Compound	Space group	Method	Remark	Result	expt.
BFeO4Pb	Pnma	optB88-vdW	in its own antiferromagnetic order	net magnetization 0.00 μB/atom	-
tetragonal titanium dodecaberyllide	-	SCAN	-	shear modulus of a randomly oriented polycrystal 137 GPa; isotropic modulus of elasticity E 302 GPa; Poisson's ratio (polycrystalline average) 0.103; c11 357 GPa; c12 -1.8 GPa; c13 35.7 GPa	shear modulus 127 GPa (ceramic, ultrasonic velocity), Young's modulus 282 GPa (D2b), Poisson's ratio 0.099 (D2b)
Ba3Ta2Se9	P21/c	r2SCAN+rVV10, corrected for spin-orbit coupling	-	E_form -1.51 eV/atom	-
monoclinic CuO	C2/c	r2SCAN+D3	-	theoretical lowest direct bandgap 0.82 eV	-
cubic double perovskite barium magnesium tungstate	-	HSEsol	-	theoretical band gap 4.41 eV	-
alpha-manganous sulfide	-	rev-vdW-DF2	-	spin magnetic moment μS on the manganese atom 3.33 Bohr magnetons	ordered moment 5 μB (α, for Mn, low temperature, neutron diffraction)
Cr2O3	R-3c	optB86b-vdW	-	shear modulus of a randomly oriented polycrystal 98.8 GPa; isotropic modulus of elasticity E 257 GPa; Poisson's ratio (polycrystalline average) 0.301; c11 310 GPa; c12 136 GPa; c13 181 GPa	shear modulus 129 GPa, Young's modulus 283 GPa (bulk oxide), Poisson's ratio 0.266 (isotropic average of measured elastic constants), C11 374 GPa (eskolaite, 298 K), C12 148 GPa (eskolaite, 298 K), C13 175 GPa (eskolaite, 298 K)
xenotime-type lutetium(III) phosphate	-	vdW-DF3-opt2	-	c33 378 GPa; c44 82.1 GPa; c66 22.6 GPa	C33 382 GPa (Brillouin scattering), C44 84.6 GPa (Brillouin scattering), C66 21.7 GPa (Brillouin scattering)
aluminium trichloride	C2/m	r²SCAN	-	mean atomic volume 23.4 Å3/atom	volume 22.09 Å³/atom (diffraction)
rock-salt cobaltous oxide	-	PBEsol+U	of the electrons alone, at long wavelengths, on the crystal relaxed again in that, with a U of 3.32 eV on Co	refractive index 2.56; birefringence Δn 0.000	refractive index 2.3 (at 589 nm)
lorándite AsS2Tl	-	B3LYP	it relaxed far from the starting structure	theoretical band gap 2.99 eV	band gap 1.8 eV (lorandite)
scheelite-type sodium metaperiodate	I4_1/a	r2SCAN+rVV10, corrected for spin-orbit coupling	-	E_form -0.73 eV/atom	formation enthalpy -429.28 kJ/mol, or -0.74153 eV/atom (298 K)
Fe4O5	Cmcm	HSE06+D3	D3 may have made this false	unit-cell edge length a 2.849 Å; b 9.826 Å; unit-cell edge length c 12.476 Å	a = 2.893, b = 9.807, c = 12.583 Å (X-ray powder diffraction, on the paper's own axes)
double perovskite barium zinc tungstate	-	DFT-LDA	-	E_form -2.81 eV/atom	-
MgTe2O5	Pbcn	BLYP	of the electrons alone, at long wavelengths	refractive index 2.07; birefringence Δn 0.120	-
EuLiPSe4	Ama2	HSEsol	-	theoretical lowest direct bandgap 1.48 eV	optical gap 2.0 eV (at an unstated temperature)